Simulation summary

FrAsH [C2/m, No. 12] / PET-MAD-S 1.6 (machine-learned potential) (remark: doubtful: it relaxed to a cell whose proportions differ from the given one's by over 8%) / volume 30.9 Å³ per atom
Bi2Te2S [C2/m] / r²SCAN+rVV10 / volume 31.9 Å³ per atom [experiment: Bi2Te2S (R-3m): volume = 32.48 Å³/atom (diffraction)]